DFT results

## tetragonal CoInTiZr (space group P4mm)
PBEsol results
density of states within about 0.2 eV of the Fermi level: 0.999 states/eV per atom
mean Fermi velocity: 2.369 10⁵ m/s

## C9H3F2NO2S (space group C2/c)
r2SCAN+D3(BJ) results
volume: 11.6 Å³/atom

## trigonal F6GeLiRb (space group P312)
HSE06 results
volume: 15.8 Å³/atom

## C10H9N3 (space group P-1), at 2 GPa
optB88-vdW results
calculated smallest direct gap: 2.625 eV

## orthorhombic Mo2S8SnZr (space group Amm2)
r2SCAN+D3(BJ) results
density of states within about 0.4 eV of the Fermi level: 0.333 states/eV per atom
spin polarisation near the Fermi level: 6.82 %
largest spin moment on one atom: 0.785 μB

## monoclinic ReS3Ta2Te3 (space group Cm)
rev-vdW-DF2 results
volume: 22.7 Å³/atom

## Cd6TiO8 (space group Fm-3m), at 4 GPa
PBEsol results
remark: doubtful: the gap is so narrow that the bands may be inverted
hole mass (harmonic mean over directions): 0.826 m_e

## rhombohedral Nb3S6Se2Ti (space group R-3m)
r2SCAN results
density of states within about 0.4 eV of the Fermi level: 0.488 states/eV per atom

## tetragonal FrRb2TaTe4 (space group I-42m)
r2SCAN results
mean electron mass: 0.81 m_e

## Zr2Se5S (space group Pm)
HSE06+D3(BJ) results
calculated smallest direct gap: 1.411 eV

## rhombohedral FeO6Sb2Sr (space group R3)
MACE-MPA-0 (machine-learned potential) results
shear modulus (Hill average): 14.55 GPa
Young's modulus (Hill average): 38.67 GPa
elastic constant C11: 80.28 GPa
elastic constant C12: 52.82 GPa
elastic constant C13: 17.66 GPa
elastic constant C33: 41.05 GPa

## orthorhombic Cs2O4U (space group Cmmm)
PBEsol results
volume: 26.2 Å³/atom

## trigonal As2Mg2O8Sr (space group P-3)
MACE-MPA-0 (machine-learned potential) results
remark: without LO-TO splitting
top optical phonon: 966 cm-1

## triclinic CH7Ga3O (space group P-1)
r2SCAN+D3(BJ) results
remark: doubtful
mean electron mass: 1.29 m_e

## orthorhombic AgAl8Ni6Rh (space group Cmmm)
PBEsol results
density: 6.518 g/cm³
mean distance to the nearest neighbour: 2.498 Å
lattice constant a: 5.787 Å
lattice constant b: 23.81 Å
lattice constant c: 2.880 Å
mean distance from the Rh site to its 12 nearest neighbours: 2.705 Å

## orthorhombic GaSc3 (space group Immm)
SevenNet-0 (machine-learned potential) results
lowest optical phonon at the zone centre (negative if imaginary): 61.21 cm⁻¹

## orthorhombic As3Ga5InP3 (space group Pmm2)
MN12-SX results
calculated smallest direct gap: 1.494 eV

## tetragonal AgBiTe2 (space group P4/mmm)
r2SCAN results
energy of formation: -0.07 eV/atom

## tetragonal FeGaMn2N (space group P4/mmm)
WC results
density of states within about 0.2 eV of the Fermi level: 1.058 states/eV per atom
spin polarisation near the Fermi level: -45.60 %
largest spin moment on one atom: 2.890 μB

## SrBi2S4 (space group Cmcm)
r2SCAN+rVV10 results
remark: doubtful: it includes the strain energy of another functional's geometry
energy relative to the R3m structure: -239.2 meV/atom

## orthorhombic MgPbTe4Zn2 (space group Amm2), on the lattice of MgCdZn2Te4
HSE06 results
mean distance to the nearest neighbour: 2.682 Å
mean distance from the Pb site to its 4 nearest neighbours: 2.991 Å

## rhombohedral La2Ni3Pt (space group R-3m), on the lattice of Ca2PtNi3
MACE-MPA-0 (machine-learned potential) results
bulk modulus: 154 GPa

## triclinic C10H6Cl2N2S2 (space group P-1), at 1 GPa
HSE06+D3 results
volume: 12.0 Å³/atom
measured: C10H6Cl2N2S2 (P-1) at ambient pressure: volume 12.72 Å³/atom (153 K, diffraction)

## ZrTa2Ti3Sn3 (space group Amm2)
PBEsol results
elastic Debye temperature: 271.3 K

## orthorhombic Cs3NaS4 (space group Immm)
SevenNet-l3i5 (machine-learned potential) results
bulk modulus: 14 GPa

## wolframite-type MoNiO4 (space group P2/c), spins parallel
r2SCAN results
largest spin moment on one atom: 1.585 μB
measured: MoNiO4 (C2/m): ordered moment 1.45 μB (for Ni, 1.5 K, neutron powder diffraction)

## orthorhombic MnNi5RhTa (space group Pmmm), +1.6% uniaxial strain along [010]
r2SCAN results
volume: 12.2 Å³/atom

## hexagonal STeW (space group P63mc)
rev-vdW-DF2 results
volume: 21.2 Å³/atom

## C2N2S2Se (space group Pnma), +3.6% biaxial strain in the (001) plane
r2SCAN+D3(BJ) results
volume: 19.9 Å³/atom
measured: unstrained C2N2S2Se (Pnma): volume 20.37 Å³/atom (diffraction)

## Rh3Cu2Ag2 (space group Amm2)
PBEsol results
density of states within about 0.4 eV of the Fermi level: 0.959 states/eV per atom
spin polarisation near the Fermi level: -3.72 %
largest spin moment on one atom: 0.249 μB
energy relative to the Cmcm order: -11.44 meV/atom

## tetragonal CuFeGa2Ir2Ti2 (space group P-4m2), -1% biaxial strain in the (001) plane
PBEsol results
volume: 13.5 Å³/atom

## orthorhombic MgPbSnTe3 (space group Imm2), +2% biaxial strain in the (100) plane
r2SCAN results
calculated band gap: 0.23 eV